First-principles data

formula & symmetry & functional & result & experimental value \\
\hline
potassium fluorozirconate & C2/c, no. 15 & r2SCAN & volume per atom 14.4 Å³ per atom & volume 14.49 Å³/atom (295 K, diffraction) \\
CsSrVO4 & P21/m, no. 11 & PBE & volume per atom 21.0 Å³ per atom & - \\
Ta3CN & Cmcm, no. 63 & r²SCAN+rVV10 & magnetic moment 0.00 μB/atom & - \\
beta-FeSe & P4/nmm & r²SCAN+rVV10 & calculated E_g^dir 0.66 eV & - \\